| Compound | Space group | Case | Method | Remark | Result | lab value |
|---|---|---|---|---|---|---|
| Ir2NiSi6 | Immm | - | LDA | - | N(E) within ~0.2 eV of EF 0.251 states/eV per atom | - |
| In3Ga2P3As2 | R3m | at 2 GPa | B3LYP | - | calculated lowest direct bandgap 1.250 eV | - |
| NiBN2 | P-6m2 | - | rVV10 | - | formation enthalpy 0.3 eV/atom | - |
| ZrMn6GaSn5 | P-6m2 | - | PBE | - | max. atomic spin moment ms 2.340 μB | - |
| ordered Si0.5Ge0.5O2 | P21 | +3% biaxial strain in the (001) plane, other dimensions held | RPBE | doubtful | orientationally averaged effective hole mass (harmonic average) 2.886 m_e | - |
| WTeO6 | R-3 | - | PBE | - | calculated VBM–CBM gap 1.6 eV | - |
| SnGe4Si7 | Cm | +0.75% uniaxial strain along [010] | PET-MAD-S 1.6 (machine-learned potential) | - | mean atomic volume 22 Å³/atom | - |
| moganite (silica) | - | - | mBJ | doubtful | orientationally averaged effective hole mass (harmonic average) 3.889 m_e | - |
| Al3Cu | I4/mmm | - | PBE+D3(BJ) | - | mean atomic volume 15 Å³/atom | - |
| Mg2NiV2O8 | Cmce | - | r2SCAN | - | max. atomic spin moment ms 1.660 μB | - |
| ordered HfS1.8Se0.2 | P3m1 | - | PBE | doubtful: it includes the strain energy of another functional's geometry | formation enthalpy -1.6 eV/atom | - |
| ZrSSe | P3m1 | - | GW (G0W0@PBE) | - | calculated lowest direct bandgap 1.997 eV | - |
| ordered Hf0.5Zr0.5Se2 | P21/m | - | PBEsol | - | mass density 7.243 g/cm³; mean distance to the closest neighbouring atom 2.678 angstrom; a-axis lattice constant 7.256 angstrom; lattice constant b 3.873 angstrom; c 9.892 angstrom; angle β between the conventional lattice vectors a and c 105.0 degrees | - |
| ordered AlTe0.5Se0.5 | R3m | - | PET-OMat-S+D3(BJ) (machine-learned potential) | - | lowest q = 0 optical phonon frequency ν_opt (minus sign if imaginary) 40.57 cm-1 | - |
| orthorhombic perovskite potassium niobate | - | - | r2SCAN | - | calculated lowest direct bandgap 3.232 eV | - |
| rhodium aluminide | Pm-3m | on the lattice of NiAl | PBE | - | calculated VBM–CBM gap 0.0 eV | - |
| LaYCu2Sb4 | P4mm | -1.2% uniaxial strain along [100] | r²SCAN+rVV10 | - | N(E) within ~0.2 eV of EF 0.258 states/eV per atom | - |
| delta-WN | P-6m2 | +3% biaxial strain in the (0001) plane | PET-MAD-S 1.6 (machine-learned potential) | without LO-TO splitting | highest Γ-point phonon frequency 409 cm-1 | - |
| O3-sodium cobalt oxide | - | +2% uniaxial strain along [1-100] | PBEsol | doubtful | calculated lowest direct bandgap 0.889 eV | - |
| Ta3Se2S4 | - | sheet | PBEsol | doubtful: it includes the strain energy of another functional's geometry | formation enthalpy -1.0 eV/atom | - |
| Fe3PdPt3Ni5 | Pmmm | - | WC | - | calculated VBM–CBM gap 0.0 eV | - |
| Ta2ZrTiO8 | Pmm2 | - | MACE-MPA-0 (machine-learned potential) | - | mean atomic volume 11 Å³/atom | - |
| BaSrTi2O6 | Pmm2 | +2.4% uniaxial strain along [001] | PBEsol | - | mean atomic volume 12 Å³/atom | - |
| Ti2N2O | Cmc21 | - | PBEsol | - | mean atomic volume 16 Å³/atom | - |
| TiNb2N3 | I4/mmm | - | PBE | - | lowest q = 0 optical phonon frequency ν_opt (minus sign if imaginary) 118.2 cm-1 | - |
| L12 ScPd3 | - | - | PET-MAD-S 1.6 (machine-learned potential) | - | bulk modulus 136 GPa | - |
| ordered Hf0.25Ti0.75O2 | Cmmm | -1.5% biaxial strain in the (010) plane | PBEsol | - | maximum distance from O to its first-shell neighbors 2.062 angstrom; strain along the (010) plane normal 0.505 % | - |
| Mg2Cu4S3Se3 | P3m1 | - | PBEsol | - | mean atomic volume 20 Å³/atom | - |
| inverse Heusler Fe2NiSi | - | - | LDA | - | calculated VBM–CBM gap 0.0 eV | - |
| wurtzite AlSb | P63mc | - | LDA | - | mean atomic volume 29 Å³/atom | AlSb (F-43m): volume 28.86 Å³/atom (diffraction) |
| ZnGeO2 | Cm | - | rev-vdW-DF2 | - | a-axis lattice constant 4.982 angstrom; lattice constant b 4.652 angstrom; c 9.252 angstrom; mass density 5.290 g/cm³; mean distance to the closest neighbouring atom 1.924 angstrom; angle β between the conventional lattice vectors a and c 95.42 degrees | - |
| cubic strontium stannate | - | +1% uniaxial strain along [111] | PBE | - | strain energy 0.792 meV/atom; uniaxial stress σ (positive in tension) 1.989 GPa | - |